Computed values

6H-SrMnO3 | DFT-r2SCAN | volume: 11.3 A^3/atom
tetragonal Zr4MoC4 (I4/m, No. 87) | DFT-r2SCAN | volume: 13.7 A^3/atom
Zr2Ni2Be15 (R-3m) | DFT-r2SCAN | volume: 9.7 A^3/atom
VCo5 (Cmmm) | DFT-r2SCAN | volume: 11.0 A^3/atom
KBiTe2 (R-3m) | r2SCAN+rVV10 | volume: 36.4 A^3/atom
MnFeGaO4 (Imma) | DFT-HSE06 | volume: 10.9 A^3/atom
tetragonal AgGaTe2 (I-42d, No. 122) | DFT-r2SCAN | volume: 30.7 A^3/atom; vs measured: volume 29.51 Å³/atom (diffraction)
tetragonal CuNb2O6 (P42/mnm, No. 136) | DFT-r2SCAN | volume: 11.4 A^3/atom; vs measured: CuNb2O6 (Pbcn): volume 11.26 Å³/atom (diffraction)